At the r2SCAN+rVV10 level, hexagonal close-packed yttrium shows a volume of 33.1 Å³/atom. When it is measured, the volume is 33.79 Å³/atom (diffraction).
At the GFN1-xTB (tight binding) level, zinc-blende AlAs (F-43m) (-0.75% biaxial strain in the (001) plane) shows an energy relative to the unstrained cell of 0.588 meV/atom and a mean in-plane stress, positive in tension of -0.603 GPa.